WHfSiGe3 in C2 was studied in MS0, where its density of electronic states g(E) within roughly 0.2 eV on either side of the Fermi level equals 0.243 states/eV per atom.
Ca2Cu3PdGe2P2 in C2 ((001)-plane biaxial strain: +2.4%, cell clamped out of plane) was studied in BEEF-vdW, where its density of electronic states g(E) within roughly 0.2 eV on either side of the Fermi level equals 0.269 states/eV per atom.
Within MACE-MPA-0 (machine-learned potential), TiNbPd8 in P4/m is found to have a bulk modulus B0 of 169 GPa.
Within GAM, MgCd2ZnSe4 in P-42m is found to have a volume of 29 Å^3/atom.
Within r2SCAN, CdHgSTe in P3m1 (+1.5% biaxial strain in the (11-20) plane) is found to have a strain energy Es of 2.648 meV/atom and a ⟨σ∥⟩ (tension positive) of 1.029 GPa.
MgIrAgIn in P-42m was studied in PBEsol, where its formation enthalpy equals -0.2 eV/atom.
KHCl2 in I4/mcm was studied in mBJ, where its CBM effective mass equals 1.51 mₑ.
Within vdW-DF-cx, ordered In0.4Al0.6P0.2As0.8 in Imm2 is found to have a CBM effective mass of 0.09 mₑ.
V2Ta4C3N3 in P3m1 was studied in r2SCAN, where its elastic modulus C33 equals 809.5 GPa, its elastic modulus C44 equals 136.2 GPa, its ν_VRH equals 0.262, its vL (polycrystal) equals 6.840 km s⁻¹, its polycrystalline transverse sound velocity equals 3.887 km s⁻¹ and its elastic-constant Debye temperature TD equals 589.1 K.
Measurements on VB2 (P6/mmm) find a volume of 7.93 Å³/atom (295 K, diffraction). Within r2SCAN, VB2 in R-3m is found to have a volume of 8 Å^3/atom.
Within r2SCANh, B5AlN4P2 in R3 is found to have a volume of 9 Å^3/atom.
Within WC, FeIrPt6 in I4/mmm (biaxial ε∥ = +2%, (001) plane) is found to have a density of electronic states g(E) within roughly 0.2 eV on either side of the Fermi level of 0.919 states/eV per atom, a spin polarization near EF of 13.10 % and a largest atomic spin magnetic moment of 3.163 μB.